Crystal & Space group & Case & lab value & Functional & Remark & Result \\
\hline
ordered PbSe$_{0.5}$Te$_{0.5}$ & R$\bar{3}$m, no. 166 & (11$\bar{2}$0) facet, d$_{slab}$ = 8.9 Å & - & HSE06@PBE & - & E$_{vac}$ − E$_{CBM}$ 3.60 eV \\
Pt$_3$Hg & Pm$\bar{3}$m, no. 221 & (111) facet, d$_{slab}$ = 6.9 Å & - & DFT (r2SCAN) & - & work function φ 5.16 eV \\
L12 Ni$_3$Fe & - & - & saturation moment per atom 1.22 μB (single crystal, 300 K, atomically ordered, volume magnetization) & BLYP & - & total magnetic moment per atom 1.20 μ_B/atom \\
ordered AlP$_{0.75}$As$_{0.25}$ & Amm2, no. 38 & - & - & MS2 & - & calculated E$_{gap}$ 1.69 eV \\
MnFePd$_6$ & Fm$\bar{3}$m, no. 225 & neutral Fe monovacancy ($\mathrm{V_{Fe}}$), 32-atom cell, chemical potentials of the pure elements & - & rVV10 & - & energy of formation 1.51 eV \\
CdHgSe2 & P-4m2 & neutral Hg-on-Cd antisite, 32-atom cell, from the pure elements & - & PET-MAD-S 1.6 (machine-learned potential) & - & energy of formation 1.01 eV \\
SnSb & I$\bar{4}$m2, no. 119 & - & SnSb (Fm-3m): volume 28.79 Å³/atom (diffraction) & DFT-PBE & - & mean atomic volume 29.9 Å3/atom \\
Tl$_4$V$_2$O$_7$ & P$\bar{3}$m1, no. 164 & - & volume 18.17 Å³/atom (293 K, diffraction) & DFT-PBE & - & mean atomic volume 19.5 Å3/atom \\
BiSbSe2Te & - & sheet & - & HSE06@PBE & - & calculated largest E$_g$ near the Fermi energy 1.352 eV; calculated HOMO-LUMO energy gap ΔE$_{HL}$ 1.352 eV \\
Ta$_2$NbC$_3$ & P$\bar{3}$m1, no. 164 & Sn-on-Nb substitution ($\mathrm{Sn_{Nb}}$), 1 out of 4 & - & DFT (LDA) & - & average DOS within approximately ±0.4 eV of the Fermi level 0.342 states/eV per atom \\
SnGe$_2$Te$_3$ & Cm, no. 8 & (010) facet, d$_{slab}$ = 4.2 Å & - & HSE03 & - & calculated E$_{gap}$ 0.77 eV \\
Hf$_2$ZrSe$_6$ & C2/m, no. 12 & - & - & MACE-MPA-0+D3(BJ) (machine-learned potential) & - & mean atomic volume 24.1 Å3/atom \\
ScVAl$_2$ & Pmmm, no. 47 & - & - & DFT-PBEsol & - & softest optical mode frequency at q = 0 (negative if unstable) 151.8 cm⁻¹ \\
ordered ZnSe$_{0.25}$S$_{0.75}$ & P$\bar{4}$3m, no. 215 & neutral Se-on-S antisite ($\mathrm{Se_{S}}$), 32-atom cell, chemical potentials of the pure elements & - & DFT (LDA) & doubtful: it includes the strain energy of another functional's geometry & energy of formation 0.42 eV \\
FeB & Cmcm, no. 63 & (001) facet, d$_{slab}$ = 5.9 Å & - & DFT-PBE & - & total magnetic moment per atom 0.71 μ_B/atom \\
PtAuBiSn & P3m1 & - & - & PET-MAD-S 1.6 (machine-learned potential) & doubtful: the cell and its end members may not have kept one structure & excess enthalpy over a mechanical mixture of P$\bar{6}$m2 Pt$_2$BiSn and P$\bar{6}$m2 Au$_2$BiSn -24.46 meV per atom \\
Sn$_5$C$_3$ & P$\bar{4}$3m, no. 215 & - & - & DFT-PBEsol & - & average DOS within approximately ±0.4 eV of the Fermi level 0.268 states/eV per atom \\
Zr3Ti2N5 & C2/m & - & - & SevenNet-0 (machine-learned potential) & - & Hill shear modulus 113.8 GPa; Hill-averaged Young's modulus 301.4 GPa \\
Sr$_2$AuC & - & (001)-oriented film, film thickness ~10 Å & - & DFT-PBEsol & - & a 4.014 Å; length of lattice vector b 19.32 Å; average nearest-neighbour interatomic distance 2.653 Å; thickness between the outermost atoms 7.640 Å \\
Sb$_3$GaSe$_3$STe$_2$ & Cm, no. 8 & - & - & r2SCAN+D3(BJ) & - & average distance from Se to its 3 nearest neighbors 2.794 Å; average distance from S to its 3 nearest neighbors 2.646 Å \\
MnFeNi & P3m1, no. 156 & - & - & MEAM (force field) & - & mean atomic volume 11.7 Å3/atom \\
Sb$_2$SeTe$_2$ & R$\bar{3}$m, no. 166 & 2D sheet, 1L & - & PBE+D3(BJ) & - & energy of cleavage 0.46 J/m2 \\
fluorite-type TiH$_2$ & - & - & volume 7.25 Å³/atom (diffraction) & DFT-PBE & - & mean atomic volume 7.2 Å3/atom \\
InN & F$\bar{4}$3m, no. 216 & (110) facet, d$_{slab}$ = 7.1 Å & - & DFT-PBE & - & E$_{surf}$ 1.25 J/m2 \\
Ga$_2$AlAs$_2$Sb & Pmn2$_1$, no. 31 & (100) facet, d$_{slab}$ = 4.1 Å & - & DFT-PBEsol & - & E$_{surf}$ 0.55 J/m2 \\
Al$_3$As$_2$Bi & I$\bar{4}$m2, no. 119 & - & - & DFT-PBE & - & mean atomic volume 26.8 Å3/atom \\
MgZnSe2 & R3m & (11-20) surface, 16.6 Å film & - & HSE06@PBE & - & E$_{vac}$ − E$_{CBM}$ 3.74 eV \\
BaZnF4 & Cmc21 & (110) surface, 12.1 Å film & - & PET-MAD-S 1.6 (machine-learned potential) & - & E$_{surf}$ 0.65 J/m2 \\
ordered SiAs$_{0.5}$P$_{0.5}$ & Cm, no. 8 & 2D sheet, 1L & - & vdW-DF-cx & doubtful & E$_{vac}$ − E$_{CBM}$ 4.04 eV \\
Ba$_2$ZnS$_3$ & Pnma, no. 62 & - & density 4.52 g/cm³ (orthorhombic, calculated from lattice parameters), a = 12.05, b = 4.21, c = 12.65 Å (diffraction, on the paper's own axes) & DFT-PBE & - & density 4.394 g/cc; average nearest-neighbour interatomic distance 2.644 Å; a 8.932 Å; length of lattice vector b 4.298 Å; cell parameter along the c axis 17.18 Å; average distance from Ba to its 7 nearest neighbors 3.241 Å \\
PdNiGeSi & P2$_1$/m, no. 11 & (010) facet, d$_{slab}$ = 5.1 Å & - & DFT (r2SCAN) & doubtful: it includes the strain energy of another functional's geometry & E$_{surf}$ 1.43 J/m2 \\
Ni2MnIn & Fm-3m & (110) surface, 6.3 Å film & - & MACE-MPA-0 (machine-learned potential) & - & E$_{surf}$ 1.26 J/m2 \\